Simulation summary

cubic Co (Fm$\bar{3}$m) / PBE / density of states N(E) averaged over approximately E$_{F}$ ± 0.2 eV: 1.164 states/eV per atom / average Fermi velocity: 3.775 10⁵ m/s / spin polarisation near the Fermi level: -73.92 % / largest atomic spin magnetic moment: 1.755 μB [expt.: Co (cubic close-packed (fcc), nanocrystalline, Fm-3m): ordered moment 1.8 μB (film, 21.6 nm, for Co, 300 K, SQUID magnetometry)]
monoclinic niobium molybdenum sulfide NbMoS$_{3}$ (P2$_{1}$/m) / WC / density of states N(E) averaged over approximately E$_{F}$ ± 0.2 eV: 0.353 states/eV per atom
hexagonal intermetallic SmY (P6$_{3}$/mmc) / PW91 (remark: not the ground state) / density of states N(E) averaged over approximately E$_{F}$ ± 0.2 eV: 3.921 states/eV per atom / average Fermi velocity: 0.769 10⁵ m/s / spin polarisation near the Fermi level: 62.00 % / largest atomic spin magnetic moment: 5.820 μB
orthorhombic Ni$_{4}$As$_{3}$Bi (Pmm2), under uniaxial strain of -1% in the [100] direction / revPBE / density of states N(E) averaged over approximately E$_{F}$ ± 0.2 eV: 0.621 states/eV per atom